Calculated properties

With r2SCAN+D3(BJ), we obtain for Li2HfI6 in P-31m a V/N of 34 A^3/atom.
With GAM, we obtain for hexagonal HfNi2Ge (hafnium nickel germanide) in No. 194 a V/N of 14 A^3/atom.
Calculations on tetragonal Ti-Nb-V-Bi compound TiNbVBi in No. 139 with DFT-r2SCAN yield a V/N of 18 A^3/atom.
With B1WC, we obtain for MgSO4 in I-4 a V/N of 18 A^3/atom. When MgSO4 (Pnma) is measured, the volume is 11.30 Å³/atom (4 K, diffraction).